| Formula | Symmetry | Functional | V/N [Å3/atom] | experiment |
|---|---|---|---|---|
| columbite-type nickel(II) metavanadate | Pbcn | r²SCAN+U | 9.8 | NiV2O6 (P-1): volume 10.88 Å³/atom (diffraction) |